Calculated properties

tetragonal Ru2Ag2AlAs (P4mm)
functional: PET-OMAD-S (machine-learned potential)
remark: without LO-TO splitting
highest Γ-point phonon frequency: 338 cm⁻¹

rhombohedral AlIn2GaO6 (R3), lattice parameters set to ScIn2GaO6 values
functional: GGA-PBE
remark: without LO-TO splitting
highest Γ-point phonon frequency: 563 cm⁻¹

tetragonal CeLaFe2Pb2 (P4mm)
functional: PET-OMat-S (machine-learned potential)
remark: without LO-TO splitting
highest Γ-point phonon frequency: 173 cm⁻¹

hexagonal NbAs (P-6m2)
functional: GGA-PBEsol
remark: without LO-TO splitting
highest Γ-point phonon frequency: 265 cm⁻¹
measured: NbAs (non-centrosymmetric body-centred tetragonal (NbAs type), I41md): highest zone-centre phonon 268.2 cm⁻¹ (single crystal, 300 K, polarized micro-Raman)

zinc blende SiGe (F-43m)
functional: GGA-PBE
remark: without LO-TO splitting
highest Γ-point phonon frequency: 398 cm⁻¹
measured: Si0.5Ge0.5 (diamond-type random alloy, Fd-3m): highest zone-centre phonon 490 cm⁻¹ (film, 300 K, Raman scattering)

orthorhombic CaMgSi (Pnma), +2.4% uniaxial strain parallel to [001]
functional: PET-OMat-S+D3(BJ) (machine-learned potential)
remark: without LO-TO splitting
highest Γ-point phonon frequency: 299 cm⁻¹

B1 CdTe
functional: revPBE
remark: without LO-TO splitting
highest Γ-point phonon frequency: 69 cm⁻¹
measured: CdTe (F-43m): highest zone-centre phonon 141 cm⁻¹ (Raman scattering)

WMoS4, atomically thin sheet, +6% in-plane uniaxial strain perpendicular to the shortest lattice vector
functional: GFN1-xTB (tight binding)
remark: without LO-TO splitting
highest Γ-point phonon frequency: 418 cm⁻¹

orthorhombic SnO (Pmn2_1), biaxial ε∥ = +1.2%, (010) plane
functional: rVV10
remark: without LO-TO splitting
highest Γ-point phonon frequency: 466 cm⁻¹

rhombohedral Cs4HgP2 (R-3m)
functional: GGA-PBEsol
remark: without LO-TO splitting
highest Γ-point phonon frequency: 321 cm⁻¹

tetragonal ScAlN2 (P4/mmm)
functional: GGA-PBE
remark: without LO-TO splitting
highest Γ-point phonon frequency: 615 cm⁻¹

Mg2Sb (I4/mmm)
functional: GGA-PBEsol
remark: without LO-TO splitting
highest Γ-point phonon frequency: 261 cm⁻¹

YInGa2O6 (R3)
functional: MACE-MPA-0 (machine-learned potential)
remark: without LO-TO splitting
highest Γ-point phonon frequency: 604 cm⁻¹

trigonal CoNiTe2 (P-3m1), pressure: 5 GPa
functional: GGA-PBE
remark: without LO-TO splitting
highest Γ-point phonon frequency: 231 cm⁻¹

hexagonal CdSe, +3% uniaxial strain parallel to [0001]
functional: GGA-PBEsol
remark: without LO-TO splitting
highest Γ-point phonon frequency: 178 cm⁻¹

trigonal HfSi3C4 (P3m1)
functional: GFN1-xTB (tight binding)
remark: without LO-TO splitting
highest Γ-point phonon frequency: 846 cm⁻¹

hexagonal LaIr3Ge2 (P6/mmm)
functional: GGA-PBEsol
remark: without LO-TO splitting
highest Γ-point phonon frequency: 272 cm⁻¹

tetragonal Na4BaS2Br2 (P4/mmm)
functional: GGA-PBEsol
remark: without LO-TO splitting
highest Γ-point phonon frequency: 306 cm⁻¹

tetragonal ZnSnO2 (P4/nmm)
functional: rev-vdW-DF2
remark: without LO-TO splitting
highest Γ-point phonon frequency: 561 cm⁻¹

WSeTe, atomically thin sheet
functional: LDA
remark: without LO-TO splitting
highest Γ-point phonon frequency: 288 cm⁻¹

In2O3 (P-4m2)
functional: r²SCAN
remark: without LO-TO splitting
highest Γ-point phonon frequency: 623 cm⁻¹
measured: In2O3 (cubic bixbyite, Ia-3): highest zone-centre phonon 628 cm⁻¹ (powder, 300 K, Raman scattering)

cubic TaNb3 (Fm-3m)
functional: GGA-PBEsol
remark: without LO-TO splitting
highest Γ-point phonon frequency: 211 cm⁻¹

hexagonal NaZnP (P6_3mc)
functional: PET-MAD-S 1.6 (machine-learned potential)
remark: without LO-TO splitting
highest Γ-point phonon frequency: 327 cm⁻¹

WPCl, atomically thin sheet, under an in-plane biaxial strain of +4%
functional: PET-OMAD-S (machine-learned potential)
remark: without LO-TO splitting
highest Γ-point phonon frequency: 374 cm⁻¹

tetragonal Au2CdSnS4 (I-42m)
functional: PBEsol+D3
remark: without LO-TO splitting
highest Γ-point phonon frequency: 331 cm⁻¹

InN, biaxial ε∥ = -2%, (10-10) plane
functional: GGA-PBE
remark: without LO-TO splitting
highest Γ-point phonon frequency: 554 cm⁻¹
measured: InN (F-43m): highest zone-centre phonon 457 cm⁻¹ (film, Raman scattering)

orthorhombic WMoN2 (Pmm2)
functional: PET-OMAD-S (machine-learned potential)
remark: without LO-TO splitting
highest Γ-point phonon frequency: 536 cm⁻¹

alpha-Sn (Fd-3m), pressure: 6 GPa
functional: LDA
remark: without LO-TO splitting
highest Γ-point phonon frequency: 215 cm⁻¹
measured: Sn (diamond cubic (alpha-Sn), Fd-3m): highest zone-centre phonon 198 cm⁻¹ (film, 300 K, Raman spectroscopy)

orthorhombic SnSi5Ge6 (Pmm2)
functional: SevenNet-0 (machine-learned potential)
remark: without LO-TO splitting
highest Γ-point phonon frequency: 335 cm⁻¹

Cu2CdO4 (I41/amd)
functional: SevenNet-0 (machine-learned potential)
remark: without LO-TO splitting
highest Γ-point phonon frequency: 567 cm⁻¹

monoclinic GaAl2N2Sb (P2_1)
functional: PET-OMat-S (machine-learned potential)
remark: without LO-TO splitting
highest Γ-point phonon frequency: 628 cm⁻¹

NaTl-type LiCd (Fd-3m)
functional: GGA-PBE
remark: without LO-TO splitting
highest Γ-point phonon frequency: 315 cm⁻¹